Computed values

PBEsol run on rock-salt YS finished: near-Fermi-level density of states (DOS, window half-width ≈ 0.2 eV) = 0.442 states/eV per atom, average electron speed at the Fermi level = 8.966 10⁵ m/s, modulus of rigidity (Hill average) = 48.04 GPa, VRH Young's modulus = 125.0 GPa, single-crystal elastic constant C11 = 259.6 GPa, single-crystal elastic constant C12 = 27.45 GPa; vs experiment: shear modulus = 48.88 GPa (NaCl type, polycrystal), Young's modulus = 125.5 GPa (single crystal, isotropic average of ultrasonic single-crystal elastic constants), C11 = 250 GPa, C12 = 20 GPa
LDA run on Zn3Hf (Pm-3m, No. 221) finished: near-Fermi-level density of states (DOS, window half-width ≈ 0.2 eV) = 0.574 states/eV per atom, average electron speed at the Fermi level = 4.791 10⁵ m/s, modulus of rigidity (Hill average) = 61.24 GPa, VRH Young's modulus = 159.3 GPa, single-crystal elastic constant C11 = 171.8 GPa, single-crystal elastic constant C12 = 113.6 GPa
PBEsol run on CdSiO2 (P-6m2, No. 187) finished: near-Fermi-level density of states (DOS, window half-width ≈ 0.2 eV) = 0.055 states/eV per atom
PBE run on Hg3PbSeTe3 (P4/mmm, No. 123), 1.5 GPa (remark: doubtful) finished: near-Fermi-level density of states (DOS, window half-width ≈ 0.2 eV) = 0.412 states/eV per atom
AM05 run on Co3Fe (P4/mmm, No. 123), +2% biaxial (100) strain at constant perpendicular cell length finished: near-Fermi-level density of states (DOS, window half-width ≈ 0.2 eV) = 1.135 states/eV per atom, average electron speed at the Fermi level = 2.907 10⁵ m/s, spin polarization near the Fermi level = -71.57 %, maximum atom-resolved spin moment = 2.638 Bohr magnetons
PBEsol run on HfTi3Si2Ge2 (Pm) finished: near-Fermi-level density of states (DOS, window half-width ≈ 0.2 eV) = 0.297 states/eV per atom
rev-vdW-DF2 run on CdZnSSe (Amm2), on the lattice of PbZnSSe finished: near-Fermi-level density of states (DOS, window half-width ≈ 0.2 eV) = 0.215 states/eV per atom, average electron speed at the Fermi level = 3.920 10⁵ m/s
revPBE run on PtCo2Si6 (I4/mmm, No. 139) finished: near-Fermi-level density of states (DOS, window half-width ≈ 0.2 eV) = 0.286 states/eV per atom